How well do first-principles methods describe TlV3O6(SeO3)2 (P63)?

Volume
- calculated, r2SCAN: 14.06 Å³/atom
- calculated, r2SCAN+rVV10: 13.53 Å³/atom
- lab: 13.96 Å³/atom (296 K, diffraction)